compound  space group  case  theory  remark  result  expt.
monoclinic Sn$_2$Pt$_2$S$_7$Te  Cm  -  PET-MAD-S 1.6 (machine-learned potential)  -  volume 23.3 Å³/atom  -
trigonal Ru$_2$Al$_2$Ge  P-3m1  in the Co$_2$Al$_2$Ge lattice  r²SCAN  -  lowest optical phonon at the zone centre (negative if imaginary) 109.8 cm⁻¹  -
tetragonal GdIrSi$_3$  I4mm  -  optB86b-vdW+U  -  density of states within about 0.2 eV of the Fermi level 0.293 states/eV per atom; spin polarisation near the Fermi level 3.76 %; largest spin moment on one atom 6.884 μB  -
rhombohedral H$_6$S$_2$IBr  R3m  -  rev-vdW-DF2  -  theoretical band gap 4.00 eV  -
rhombohedral InGa$_5$AlP$_7$  R3m  -  r²SCAN  -  theoretical smallest direct gap 1.582 eV  -
triclinic MnV$_2$S$_4$  P-1  -  SevenNet-0 (machine-learned potential)  not the ground state  bulk modulus 47 GPa  -
fergusonite LuNbO$_4$  C2/c  -  r²SCAN  -  lattice constant a 7.010 Å; lattice constant b 10.83 Å; lattice constant c 5.053 Å; density 7.744 g/cm³; mean distance to the nearest neighbour 1.945 Å; β of the conventional cell 132.1 °  a = 6.981, b = 10.827, c = 5.041 Å (single crystal, single-crystal X-ray diffraction, on the paper's own axes)
trigonal BaCaAu$_2$Ag$_2$  P-3m1  at p = 8 GPa  PBEsol  -  lowest optical phonon at the zone centre (negative if imaginary) 52.39 cm⁻¹  -
orthorhombic In$_2$Ga$_4$PAs$_5$  Pmm2  -3.6% [001] uniaxial strain, lateral dimensions fixed  PBEsol  -  lowest optical phonon at the zone centre (negative if imaginary) 46.52 cm⁻¹  -
D022 VPd$_3$  -  -  HSE06  doubtful: the run may have ended in a false, metastable or unconverged electronic or spin state  density of states within about 0.2 eV of the Fermi level 0.331 states/eV per atom; spin polarisation near the Fermi level 14.85 %; largest spin moment on one atom 1.416 μB  -
Cs3KI4  Cmmm  -  PBEsol  -  mean electron mass 0.34 m_e  -
trigonal Sc$_6$O  P-31m  at p = 2 GPa  WC  -  density of states within about 0.2 eV of the Fermi level 1.504 states/eV per atom  -
orthorhombic CdZn$_2$S$_3$  Imm2  -  vdW-DF3-opt2  -  energy of formation -0.84 eV/atom  -
rhombohedral BeZn$_4$S$_4$Te  R3m  under uniaxial strain of -3.6% in the [11-20] direction  HSE06  -  theoretical smallest direct gap 0.818 eV; energy relative to the unstrained cell 7.770 meV/atom; uniaxial stress, positive in tension -3.447 GPa  -
tetragonal Cd$_4$MgS$_4$Te  I-4m2  -  PBEsol  doubtful  mean electronic relative permittivity 6.576; mean lattice thermal conductivity at 300 K 3.662 W/(m K); lattice thermal conductivity across the c axis at 300 K 4.426 W/(m K); mean lattice thermal conductivity at 300 K with a single isotope of each element 3.745 W/(m K); long-wavelength refractive index (mean over directions) 2.564  -
tetragonal Ti$_3$Mo$_2$Al  P4/mmm  -  PET-OMat-S (machine-learned potential)  -  volume 16.1 Å³/atom  -
cubic W$_6$IrAl  Pm-3  -  MS-B86bl  -  energy of formation -0.06 eV/atom  -
tetragonal Al$_3$AsSb$_2$  P-4m2  -  PET-OMAD-S (machine-learned potential)  without LO-TO splitting  top optical phonon 345 cm-1  -
cubic CsK$_2$Sb  Fm-3m  -1% biaxial strain parallel to (001)  HSE06  -  theoretical band gap 1.63 eV  CsK2Sb (cubic, Fm-3m): band gap = 1.0 eV (p-type photocathode)
monoclinic AlTaO$_4$  C2/c  -  HSE06+BSE  -  binding energy of the lowest direct exciton 0.619 eV; energy of the lowest bright exciton 4.415 eV; refractive index at 589 nm with excitons 2.278  -
tetragonal BaZnSi$_3$  I-4m2  in the BaZnAl$_3$ lattice  HSE06  -  density of states within about 0.2 eV of the Fermi level 0.402 states/eV per atom  -
monoclinic BiSAt  P2$_1$/m  -  PET-MAD-S 1.6 (machine-learned potential)  doubtful: it relaxed to a cell whose proportions differ from the given one's by over 8%  energy of formation -0.50 eV/atom  -
monoclinic MgCdHg$_2$S$_4$  Pm  -  HSEsol  -  hole mass (harmonic mean over directions) 0.410 m_e; energy of mixing from MgHgS2 and CdHgS2 in the Pmc21 structure 1.900 meV/atom  -
orthorhombic Sc$_2$Ga$_3$AlN$_6$  Cmmm  -  PBEsol  -  bulk modulus 219 GPa  -
Zr6CSb  R-3  -  TM  -  density of states within about 0.2 eV of the Fermi level 0.735 states/eV per atom  -
CaC2-II  C2/c  -  SCAN+rVV10  -  theoretical band gap 2.24 eV  -
hexagonal CuIn  P6$_3$/mmc  -  SevenNet-0 (machine-learned potential)  -  lowest optical phonon at the zone centre (negative if imaginary) 80.01 cm⁻¹  -
rhombohedral Ta$_5$W$_2$  R-3m  -  r²SCAN  -  phonon-limited resistivity at 300 K 13.9 μΩ cm  -
In4AlAs4Sb  R3m  -  r²SCAN  doubtful: the gap is so narrow that the bands may be inverted  mean electron mass 0.02 m_e  -
orthorhombic RuPt  Pmmn  -  MACE-MPA-0 (machine-learned potential)  -  volume 14.7 Å³/atom  -
ZnLaNi2As2  P-3m1  -  SevenNet-0 (machine-learned potential)  -  volume 17.1 Å³/atom  -
Sn2Zn2Se3Te  C2  -  PBE0  doubtful: it relaxed to a cell whose proportions differ from the given one's by over 8%  volume 27.9 Å³/atom  -